{"compound": "trigonal Cd3STe2", "space_group": "P3m1", "method": "DFT (PBEsol)", "softest optical mode frequency at q = 0 (negative if unstable) [cm⁻¹]": 25.07, "average κL at 300 K [W m⁻¹ K⁻¹]": 3.612, "in-plane (⊥ c) lattice thermal conductivity at 300 K [W m⁻¹ K⁻¹]": 3.604, "c-axis component of the lattice thermal conductivity tensor at 300 K [W m⁻¹ K⁻¹]": 3.627, "average lattice thermal conductivity of the isotopically pure crystal at 300 K [W m⁻¹ K⁻¹]": 3.656}
{"compound": "orthorhombic NbMoGe2", "space_group": "Imm2", "method": "DFT (PBEsol)", "volume [Å^3/atom]": 16.6}
{"compound": "tetragonal FeCd3Se4", "space_group": "P-42m", "method": "AM05", "density of states within about 0.4 eV of the Fermi energy [states/eV per atom]": 0.386, "highest spin magnetic moment among all atomic sites [μB]": 3.163}
{"compound": "orthorhombic ordered In0.2Ga0.4Al0.4N", "space_group": "Imm2", "method": "r2SCAN meta-GGA", "formation energy from the elements [eV/atom]": -0.89}
{"compound": "hexagonal Mn2Ge", "space_group": "P63/mmc", "method": "DFT (PBEsol)", "remark": "doubtful: two programs disagree under PBEsol", "softest optical mode frequency at q = 0 (negative if unstable) [cm⁻¹]": -54.80}
{"compound": "Ca4MgTe5", "space_group": "Immm", "method": "HSE06 hybrid DFT", "highest zone-center phonon frequency of the computed cell [cm⁻¹]": 215.1}
{"compound": "monoclinic InSbS3", "space_group": "C2/m", "method": "rVV10", "remark": "without LO-TO splitting", "highest Γ-point phonon frequency [cm⁻¹]": 296}
{"compound": "A15 Ti3Ir", "method": "SevenNet-l3i5 (machine-learned potential)", "softest optical mode frequency at q = 0 (negative if unstable) [cm⁻¹]": 89.85}
{"compound": "monoclinic Cs5F4Br", "space_group": "C2/m", "method": "DFT (PBEsol)", "remark": "without LO-TO splitting", "highest Γ-point phonon frequency [cm⁻¹]": 198}
{"compound": "trigonal Sr2CaMg6N6", "space_group": "P-31m", "method": "LMBJ", "hole effective mass (harmonic mean over directions) [mₑ]": 0.727}
{"compound": "cubic MgRh2", "space_group": "Fd-3m", "method": "PET-OMat-S (machine-learned potential)", "formation energy from the elements [eV/atom]": -0.26}
{"compound": "monoclinic Au2HgGeS2Te2", "space_group": "C2", "system": "at the lattice parameters of Ag2HgGeS2Te2", "method": "r2SCAN meta-GGA", "softest optical mode frequency at q = 0 (negative if unstable) [cm⁻¹]": 24.64}
{"compound": "triclinic BaPtSe6", "space_group": "P-1", "method": "DFT (PBEsol)", "remark": "without LO-TO splitting", "highest Γ-point phonon frequency [cm⁻¹]": 238}
{"compound": "rhombohedral zirconium(IV) telluride (ZrTe2)", "space_group": "R-3m", "method": "r2SCAN+D3(BJ)", "a-axis lattice constant [Å]": 3.984, "cell length c [Å]": 41.09, "density [g/cm^3]": 6.109, "average nearest-neighbour interatomic distance [Å]": 2.902, "measured": "ZrTe2 (P-3m1): density = 6.38 g/cm³"}
{"compound": "NaFeTiS4", "space_group": "Cm", "system": "at 2.5 GPa", "method": "HISS", "highest spin magnetic moment among all atomic sites [μB]": 1.220}
{"compound": "tetragonal ZnTaN2", "space_group": "P4/mmm", "method": "DFT (PBEsol)", "B0 [GPa]": 289}
{"compound": "BaP2", "space_group": "I41/amd", "method": "PET-MAD-S 1.6 (machine-learned potential)", "formation energy from the elements [eV/atom]": -0.87}
{"compound": "Cs3AgMoWO8", "space_group": "P3m1", "system": "on the lattice of Cs3NaMoWO8", "method": "HSE06+BSE", "Eb (lowest direct exciton) [eV]": 1.974, "BSE refractive index at 589 nm": 1.842}
{"compound": "tetragonal Sr4BaZn", "space_group": "P4/mmm", "method": "DFT (PBEsol)", "volume [Å^3/atom]": 44.3}
{"compound": "Ta4Ni3", "space_group": "P6/mmm", "method": "DFT (PBEsol)", "B0 [GPa]": 229}
{"compound": "NbPt", "space_group": "P4/mmm", "method": "DFT-LDA", "B0 [GPa]": 271}
{"compound": "rhombohedral ordered In0.8Ga0.2P0.6Sb0.4", "space_group": "R3m", "system": "under biaxial strain of +1.6% in the (11-20) plane, other dimensions fixed", "method": "HSE06 hybrid DFT", "E(ε) − E(0) [meV/atom]": 5.663, "average of the two in-plane principal stresses (tension taken as positive) [GPa]": 2.051}
{"compound": "CsCl-type CsI", "space_group": "Pm-3m", "method": "r2SCAN0", "calculated direct band gap [eV]": 5.944, "measured": "band gap = 6.2 eV"}
{"compound": "monoclinic ordered Cd0.5Zn0.5Se0.75Te0.25", "space_group": "Cm", "method": "r2SCAN meta-GGA", "hole effective mass (harmonic mean over directions) [mₑ]": 0.248}
{"compound": "orthorhombic Ag2HgGeSe2Te2", "space_group": "Fmm2", "method": "PET-OMAD-S (machine-learned potential)", "softest optical mode frequency at q = 0 (negative if unstable) [cm⁻¹]": 15.86}
{"compound": "GaAl2As3", "space_group": "I-4m2", "system": "-1% uniaxial strain along [001]", "method": "r2SCAN meta-GGA", "volume [Å^3/atom]": 22.8}
{"compound": "tetragonal zinc monoselenide (ZnSe)", "space_group": "I4/m", "method": "r2SCAN meta-GGA", "density [g/cm^3]": 4.438, "average nearest-neighbour interatomic distance [Å]": 2.408, "a-axis lattice constant [Å]": 10.38, "cell length c [Å]": 4.008, "avg. NN distance at the Se site (4 neighbors) [Å]": 2.468, "measured": "ZnSe (cubic, F-43m): density = 5.26 g/cm³"}
{"compound": "orthorhombic ordered Hf0.5Zr0.5GeSb", "space_group": "Imma", "method": "r2SCAN meta-GGA", "avg. distance from Zr to its 9 NNs [Å]": 2.941}
{"compound": "trigonal CsRbLiInH6", "space_group": "P3m1", "method": "WC", "calculated direct band gap [eV]": 1.589}
{"compound": "monoclinic Cu2AlS3", "space_group": "Cm", "method": "DFT (PBEsol)", "volume [Å^3/atom]": 17.7}
{"compound": "NbMoB2", "space_group": "Amm2", "method": "optB88-vdW", "density of states within about 0.2 eV of the Fermi energy [states/eV per atom]": 0.403, "Fermi-surface average of vF [10⁵ m/s]": 5.317}
{"compound": "TaTe2", "space_group": "P63/mmc", "system": "on the lattice of VTe2", "method": "r2SCAN+rVV10+SOC", "calculated band gap [eV]": 0.00, "measured": "unstrained TaTe2 (C2/m): band gap = 0 eV (metallic, no gap)"}